Simulation summary

formula, symmetry, case, measured, functional, volume [Å³/atom]
Ca2AuB, R3m, -, -, rSCAN, 25.6
NiCu2In4, R-3m, +2% biaxial strain in the (0001) plane, -, DFT (r2SCAN), 19.6
Ti3V3C2N4, P3m1, -, -, DFT (PBEsol), 9.0
MgZn3Te4, P-4m2, -, -, PET-OMAD-S (machine-learned potential), 29.3
Ag3Zn2, C2/m, -, -, DFT (r2SCAN), 15.9
Pb2GeSn, P-4m2, -, -, DFT (PBEsol), 34.8
Cd2Zn3O5, Cm, -1.2% uniaxial strain along [100], -, DFT (r2SCAN), 13.3
LaGa6Al, P4/mmm, -, -, PET-MAD-S 1.6 (machine-learned potential), 19.8
Zn4Te3Se, P-43m, -, -, Stillinger-Weber (force field), 26.9
LaYAg2, Fm-3m, -, -, DFT (r2SCAN), 25.9
Al4NAs3, Amm2, +3% (010) biaxial strain, -, PET-OMAD-S (machine-learned potential), 20.0
1T-NbTe2, P-3m1, -1% uniaxial strain along [1-100], unstrained NbTe2 (C2/m): volume 26.20 Å³/atom (diffraction), r2SCAN+D3(BJ), 26.8
Cu2SnS3, Cc, uniaxially strained by -0.5% along [001], unstrained Cu2SnS3 (Cc): volume 20.11 Å³/atom (diffraction), HISS, 20.1
Fr2CaTe2, Ibam, -, -, PET-MAD-S 1.6 (machine-learned potential), 51.0
SnHg4Se2Te3, R3m, -, -, PET-OMAD-S (machine-learned potential), 25.9
SrTi2C2, I4/mmm, -, -, DFT (r2SCAN), 16.7
MgHf2C, P63/mmc, -, -, MACE-MPA-0 (machine-learned potential), 17.9
SnTe, P63/mmc, -, SnTe (Fm-3m): volume 31.11 Å³/atom (diffraction), hybrid DFT (HSE06), 32.8
Fr2CaZnI6, P-3m1, -, -, DFT (PBEsol), 41.2
calcium ferrite-type SrIn2O4, -, uniaxially strained by -1.2% along [001], unstrained SrIn2O4 (Pnma): volume 13.10 Å³/atom (diffraction), DFT (r2SCAN), 13.2
RuAl2, I4/mmm, -, -, PET-OMAD-S (machine-learned potential), 13.7
KTlPb2Br6, R3, -, -, B3PW91, 39.7
CuGePS, R3m, -, -, r2SCAN+SOC, 18.7
SnSiO4, P2/c, -, -, PET-OMat-S (machine-learned potential), 10.0